Crystal; Symmetry; System; Theory; Remark; Result; measured
MoNi; Pmma, no. 51; -; r2SCAN+rVV10; doubtful: it includes the strain energy of another functional's geometry; energy of formation 0.02 eV per atom; -
cubic perovskite BaMoO3; Pm-3m, no. 221; -; HSE; -; energy of formation -2.33 eV per atom; formation enthalpy = -1227 kJ/mol (give or take 0.031, at 298 K, by bomb calorimetry and emf)
CsNaS; P4/nmm, no. 129; -; r²SCAN; -; energy of formation -1.30 eV per atom; -
Au2CdSiSeTe3; Cm, no. 8; using the Ag2CdSiSeTe3 cell parameters; r²SCAN; without LO-TO splitting; top optical phonon 353 cm⁻¹; -
NbW; Fd-3m, no. 227; -; GGA-PBEsol; -; "electron-phonon coupling constant λ 0.269; electrons' mean free path at 300 K 15.26 nm"; -
Mn2AlB2 MAB phase; Cmmm; +2% biaxial strain in the (001) plane; r²SCAN; -; "density of states within about 0.2 eV of the Fermi level 0.345 states/eV per atom; spin polarisation near the Fermi level 42.37 %; largest spin moment on one atom 0.582 μB; energy relative to the unstrained cell 12.22 meV/atom; mean in-plane stress, positive in tension 10.41 GPa"; unstrained Mn2AlB2 (Cmmm): ordered moment = 0.71 μB (for Mn, 1.6 K, neutron powder diffraction)
NbCu; P4/mmm, no. 123; -; HSE; -; lowest optical phonon at the zone centre (negative if imaginary) 181.5 cm⁻¹; -
MgTa2S6; C2/m, no. 12; -; HSE; -; calculated band gap 2.34 eV; -
MgCu2ZrTe4; I-42m, no. 121; -; r²SCAN; -; calculated smallest direct gap 0.909 eV; -
Rb2AsOF5; I4mm, no. 107; (110) in-plane biaxial strain of -0.5%; r²SCAN; -; "energy relative to the unstrained cell 0.082 meV/atom; mean in-plane stress, positive in tension -0.149 GPa"; -
NiAg4Al5; P4/mmm, no. 123; -; PET-OMat-S (machine-learned potential); -; lowest optical phonon at the zone centre (negative if imaginary) 22.87 cm⁻¹; -
CaCrMnP2; I-4m2; -; HSE; doubtful: it relaxed to a cell whose proportions differ from the given one's by over 8%; lowest optical phonon at the zone centre (negative if imaginary) 123.8 cm⁻¹; -
CsCdCl3; P6_3/mmc, no. 194; -; PET-MAD-S 1.6 (machine-learned potential); -; energy of formation -1.81 eV per atom; CsCdCl3 (6-layer polytype, P63/mmc): formation enthalpy = -873 kJ/mol (powder, 298.1 K, solution calorimetry)
15R-ZnS; -; -; r²SCAN; -; volume 19.6 Å³ per atom; volume = 19.85 Å³/atom (15-layer polytype, diffraction)
BaZnAsH; P4/nmm, no. 129; -; rev-vdW-DF2; doubtful: the gap is so narrow that the bands may be crossed or inverted; calculated band gap 0.11 eV; -
PbGe3Si; Imm2, no. 44; +3% uniaxial deformation along [010]; r²SCAN; -; "density of states within about 0.2 eV of the Fermi level 0.072 states/eV per atom; energy relative to the unstrained cell 5.990 meV/atom; uniaxial stress, positive in tension 2.505 GPa"; -
SrMn2C2; I4/mmm, no. 139; -; MACE-MPA-0 (machine-learned potential); -; lowest optical phonon at the zone centre (negative if imaginary) 65.22 cm⁻¹; -
Ta4C2PS; P-6m2, no. 187; using the V4C2PS cell parameters; GGA-PBEsol; -; resistivity at 300 K 14.3 μΩ cm; -
ordered WIn0.5Ga0.5O4; Imm2, no. 44; -; GGA-PBEsol; -; energy of formation -1.88 eV per atom; -
ordered Sn0.25Si0.75; P-6m2, no. 187; +1% uniaxial deformation along [0001]; GGA-PBEsol; without LO-TO splitting; top optical phonon 454 cm⁻¹; -
SrAgAsO4; Cmcm, no. 63; -; HSE; -; calculated band gap 3.18 eV; -
ordered CdS0.5Se0.5; I4_1/amd, no. 141; (001) in-plane biaxial strain of +1.5%; CHGNet 0.3.0 (machine-learned potential); without LO-TO splitting; top optical phonon 166 cm⁻¹; -
trigonal Li2ZrF6; -; -; B1WC; -; calculated smallest direct gap 8.895 eV; -
zinc-blende ZnSe; F-43m; -; r²SCAN; -; "lattice constant a 5.665 Å; density 5.274 g/cm³; mean distance to the nearest neighbour 2.453 Å; shortest distance from Zn to another atom 2.453 Å"; a = 5.661 Å (zincblende, table headed low temperature), density = 5.27 g/cm³ (Irtran 4)
Mg2CdZn3O6; P3m1, no. 156; (10-10) in-plane biaxial strain of -0.8%; GGA-PBEsol; -; volume 10.0 Å³ per atom; -
CaNiRuSi2; I-4m2; on the lattice of CaPdRuSi2; HSE; without LO-TO splitting; top optical phonon 367 cm⁻¹; -
Ir5InAl4; P4/mmm; -; HSE; -; density of states within about 0.2 eV of the Fermi level 0.192 states/eV per atom; -
BeO; F-43m, no. 216; pressurized to 8 GPa; GGA-PBEsol; -; calculated band gap 6.77 eV; BeO (P63mc) at ambient pressure: band gap = 10.6 eV
wurtzite MnTe; -; -; PET-OMat-S (machine-learned potential); "not the ground state; without LO-TO splitting"; top optical phonon 175 cm⁻¹; MnTe (F-43m): highest zone-centre phonon = 190 cm⁻¹ (film, 17 K, Raman scattering)
ordered In0.5Al0.5S0.5Te0.5; Pm, no. 6; (001) in-plane biaxial strain of -1%; GGA-PBEsol; -; "energy relative to the unstrained cell 0.775 meV/atom; mean in-plane stress, positive in tension -0.489 GPa"; -
Ca2ScNbO6; Fm-3m, no. 225; -; MACE-MPA-0 (machine-learned potential); -; highest zone-centre vibration of the computed cell 862.4 cm⁻¹; -
CrIr5; Cmmm, no. 65; -; GGA-PBEsol; doubtful: two programs disagree under PBEsol; "density of states within about 0.2 eV of the Fermi level 0.777 states/eV per atom; largest spin moment on one atom 1.150 μB"; -